crystal & space group & system & method & remark & result & lab value \\
\hline
ilmenite-type ZnGeO3 & R-3 & +4.5% shear strain between [1-100] and [0001] & SOGGA11-X & - & calculated direct band gap 6.771 eV & - \\
ordered In$_{0.8}$Ga$_{0.2}$N & I$\bar{4}$ & +1.2% (001) biaxial strain & HSE06 & - & calculated direct band gap 0.793 eV; strain energy per atom 2.141 meV atom⁻¹; mean in-plane normal stress in the tension-positive convention 1.941 GPa & In0.8Ga0.2N (alloy, P63mc): band gap 0.98 eV (film, 10 K, photoluminescence) \\
reidite (ZrSiO4) & I41/a & +0.75% biaxial strain in the (110) plane & HSE06 & - & calculated direct band gap 6.107 eV; hole effective mass (harmonic mean over directions) 1.562 m₀; strain energy per atom 1.317 meV atom⁻¹; mean in-plane normal stress in the tension-positive convention 3.224 GPa & - \\
Hf$_{3}$Si$_{3}$N$_{8}$ & R3 & +4.5% biaxial strain in (0001), no Poisson relaxation & HSE06@PBE & - & calculated direct band gap 3.893 eV & - \\
Ga3B2Sb5 & I-4m2 & - & HSE06 & - & calculated direct band gap 0.531 eV & - \\
Zr2TiSn2Se10 & P3m1 & -2.4% uniaxial strain along [1-100] & HSE06+D3 & - & calculated direct band gap 0.848 eV; strain energy per atom 4.857 meV atom⁻¹; uniaxial stress (tension positive) -2.699 GPa & - \\
MgBeSi$_{2}$As$_{4}$ & I$\bar{4}$ & -3% (001) biaxial strain & PBEsol & - & calculated direct band gap 1.060 eV & - \\
C$_{8}$H$_{18}$As$_{2}$O$_{4}$ & C2/m & - & HSE06+D3(BJ) & - & calculated direct band gap 5.623 eV & - \\
scrutinyite (PbO$_{2}$) & - & at p = 4 GPa & HSE06 & - & calculated direct band gap 0.369 eV & - \\
palmierite-type Ba$_{3}$Nb$_{2}$O$_{8}$ & R$\bar{3}$m & at p = 3 GPa & M08-SO & - & calculated direct band gap 8.374 eV & - \\
zircon ScVO$_{4}$ & - & +3% biaxial strain in (001), no Poisson relaxation & mBJ & - & calculated direct band gap 3.613 eV & unstrained ScVO4 (I41/amd): optical gap 3.49 eV (77 K, lowest band of the luminescence excitation spectrum) \\
ScSb3Se4Te2 & Cm & -1% uniaxial strain along [010] & rev-vdW-DF2 & - & calculated direct band gap 0.457 eV & - \\
ordered Cd$_{0.2}$Zn$_{0.8}$S$_{0.4}$Se$_{0.6}$ & Imm2 & -2% (100) biaxial strain & HSE06 & - & calculated direct band gap 2.342 eV; hole effective mass (harmonic mean over directions) 0.347 m₀; strain energy per atom 6.840 meV atom⁻¹; mean in-plane normal stress in the tension-positive convention -2.409 GPa & - \\
Pb$_{3}$S$_{4}$ & Pbam & - & B3PW91 & - & calculated direct band gap 0.882 eV; median of the optical transition energies 4.620 eV & - \\
ordered In$_{0.125}$Ga$_{0.875}$Te$_{0.25}$Se$_{0.75}$ & P3m1 & +2.4% (0001) biaxial strain & HSE06+D3 & doubtful: the cell may not be fully relaxed & calculated direct band gap 0.789 eV; strain energy per atom 9.528 meV atom⁻¹; mean in-plane normal stress in the tension-positive convention 2.293 GPa & - \\
N$_{2}$S$_{7}$ & P$\bar{1}$ & - & r2SCAN+D3(BJ) & - & calculated direct band gap 2.105 eV & - \\
delafossite AgScO2 & R-3m & - & evGW@r2SCAN & - & calculated direct band gap 4.842 eV & - \\
CaIn2As2 & P63/mmc & - & r²SCAN & - & calculated direct band gap 0.303 eV & - \\
Ga$_{2}$AlAs$_{3}$ & C222 & - & PBEsol & - & calculated direct band gap 0.844 eV & - \\
C9H6AuClN3PS3 & P-1 & at 2 GPa & BLYP+D3(BJ) & - & calculated direct band gap 2.906 eV & - \\
WZ AlAs & - & +1% axial strain in the [0001] direction & PBE0@PBE & - & calculated direct band gap 3.218 eV & unstrained AlAs (zincblende, F-43m): smallest direct gap 2.95 eV (300 K) \\
CuN$_{3}$ & I4$_{1}$/amd & at p = 4 GPa & HSE06 & - & calculated direct band gap 1.898 eV & CuN3 (I41/a) at ambient pressure: band gap 4.17 eV \\
NaSc2SbO6 & R3 & on the lattice of NaSc2BiO6 & r²SCAN & - & calculated direct band gap 4.143 eV & - \\
CuC$_{2}$N$_{3}$ & Pnma & at p = 8 GPa & HSE06 & - & calculated direct band gap 3.587 eV & - \\
Sr2CN2F2 & P-3m1 & - & HSE06 & - & calculated direct band gap 4.983 eV & - \\
C$_{6}$H$_{16}$O$_{4}$P$_{2}$ & P$\bar{1}$ & at p = 2 GPa & B1WC & - & calculated direct band gap 5.606 eV & - \\
Pb2Sn4Zn2SeS7 & P1 & - & LMBJ & - & calculated direct band gap 1.661 eV & - \\
Ga$_{2}$AlPAs$_{2}$ & Imm2 & -3% (010) biaxial strain & HSE06@PBE & - & calculated direct band gap 1.768 eV & - \\
PdSe$_{2}$Br$_{6}$ & P$\bar{1}$ & - & HSEsol & - & calculated direct band gap 2.377 eV; hole effective mass (harmonic mean over directions) 1.363 m₀ & - \\
Ba$_{2}$MgS$_{2}$Br$_{2}$ & I4/mmm & +1.2% (001) biaxial strain & MS-PBEl & - & calculated direct band gap 3.378 eV & - \\
ordered MgS$_{0.25}$Se$_{0.75}$ & Amm2 & - & PBEsol & - & calculated direct band gap 2.543 eV & - \\
CsMg$_{3}$ZnPAs$_{2}$ & Pmm2 & -1.5% biaxial strain in (010), no Poisson relaxation & PBEsol & - & calculated direct band gap 0.811 eV & - \\